Computed values

| formula | symmetry | system | method | remark | result | measured |
|---|---|---|---|---|---|---|
| Y3CrO6 | R3 | double counting: following, kelvin: 1200 | PBEsol+DMFT at 1200 K, paramagnetic | - | paramagnet's gap by DMFT 3.4 eV; paramagnet's largest lasting local moment along one axis by DMFT 2.9 μB; largest instantaneous local moment along one axis by DMFT 3.08 μB | - |
| vanadium dioxide(B) | - | double counting: fixed, kelvin: 600 | PBEsol+DMFT at 600 K with a fixed double counting, paramagnetic | - | paramagnet's gap by DMFT 0.0 eV; mass enhancement by DMFT 3.6; electronic heat capacity coefficient γ by DMFT, per formula unit 31.9 mJ/(mol K²); paramagnet's largest lasting local moment along one axis by DMFT 1.1 μB; largest instantaneous local moment along one axis by DMFT 1.75 μB | VO2 (C2/m): band gap = 0.6 eV (give or take 0.1, in a phase that strain holds, at an unstated temperature, by infrared spectroscopy and ellipsometry, on a twinned crystal) |
| rock-salt nickel oxide | - | u: 7.0, double counting: fixed, kelvin: 1200 | PBEsol+DMFT at 1200 K with U = 7 eV, no U on the anions and a fixed double counting, paramagnetic | - | paramagnet's gap by DMFT 0.8 eV; paramagnet's largest lasting local moment along one axis by DMFT 1.6 μB; largest instantaneous local moment along one axis by DMFT 1.67 μB | NiO (rock salt, Fm-3m): band gap = 3.7 eV |
| RuVO4 | Cmmm, orthorhombic | double counting: following, kelvin: 600 | PBEsol+DMFT at 600 K, paramagnetic | - | paramagnet's gap by DMFT 0.0 eV; mass enhancement by DMFT 1.6; electronic heat capacity coefficient γ by DMFT, per formula unit 19.9 mJ/(mol K²); paramagnet's largest lasting local moment along one axis by DMFT 0.5 μB; largest instantaneous local moment along one axis by DMFT 1.51 μB | - |
| RhVO4H | P2/m, monoclinic | double counting: following, kelvin: 600 | PBEsol+DMFT at 600 K, paramagnetic | - | paramagnet's gap by DMFT 0.0 eV; mass enhancement by DMFT 3.0; electronic heat capacity coefficient γ by DMFT, per formula unit 43.2 mJ/(mol K²); paramagnet's largest lasting local moment along one axis by DMFT 0.9 μB; largest instantaneous local moment along one axis by DMFT 1.56 μB | - |
| NdFeNi3B | P6/mmm | double counting: fixed, kelvin: 600 | PBEsol+DMFT at 600 K with a fixed double counting, paramagnetic | 4f levels left out; 4f moments left out | paramagnet's gap by DMFT 0.0 eV; paramagnet's largest lasting local moment along one axis by DMFT 2.3 μB; largest instantaneous local moment along one axis by DMFT 2.58 μB | - |
| hexagonal yttrium manganite | P63cm, hexagonal | double counting: following, kelvin: 600 | PBEsol+DMFT at 600 K, paramagnetic | - | paramagnet's gap by DMFT 1.4 eV; paramagnet's largest lasting local moment along one axis by DMFT 3.9 μB; largest instantaneous local moment along one axis by DMFT 3.99 μB | YMnO3 (hexagonal, P63cm): optical gap = 1.28 eV (single crystal, 298 K, absorption edge) |
| LaCo3 | P63/mmc, hexagonal | double counting: fixed, kelvin: 600 | PBEsol+DMFT at 600 K with a fixed double counting, paramagnetic | - | paramagnet's gap by DMFT 0.0 eV; mass enhancement by DMFT 2.4; electronic heat capacity coefficient γ by DMFT, per formula unit 71.0 mJ/(mol K²); paramagnet's largest lasting local moment along one axis by DMFT 0.9 μB; largest instantaneous local moment along one axis by DMFT 1.63 μB | - |
| V2Mn4AlAs | P4/mmm, tetragonal | double counting: fixed, kelvin: 600 | PBEsol+DMFT at 600 K with a fixed double counting, paramagnetic | - | paramagnet's gap by DMFT 0.0 eV; mass enhancement by DMFT 2.4; electronic heat capacity coefficient γ by DMFT, per formula unit 53.4 mJ/(mol K²); paramagnet's largest lasting local moment along one axis by DMFT 1.2 μB; largest instantaneous local moment along one axis by DMFT 2.37 μB | - |
| MnHfO3 | R3c, rhombohedral | double counting: following, kelvin: 600 | PBEsol+DMFT at 600 K, paramagnetic | - | paramagnet's gap by DMFT 4.6 eV; paramagnet's largest lasting local moment along one axis by DMFT 4.8 μB; largest instantaneous local moment along one axis by DMFT 4.85 μB | - |
| FeTi2VO7 | P-1 | double counting: following, kelvin: 1200 | PBEsol+DMFT at 1200 K, paramagnetic | - | paramagnet's gap by DMFT 0.4 eV; paramagnet's largest lasting local moment along one axis by DMFT 4.7 μB; largest instantaneous local moment along one axis by DMFT 4.73 μB | - |
| TiMnGe | P-62m, hexagonal | double counting: fixed, kelvin: 600 | PBEsol+DMFT at 600 K with a fixed double counting, paramagnetic | - | paramagnet's gap by DMFT 0.0 eV; lasting local moment by DMFT 2.1 μB; instantaneous local moment by DMFT 2.77 μB | - |